First-principles data

## TaGaO$_{4}$ (Pnc2)
DFT-HSE06 results
calculated band gap: 5.11 eV
measured: TaGaO4 (P2/c): band gap 4.61 eV (powder, diffuse reflectance)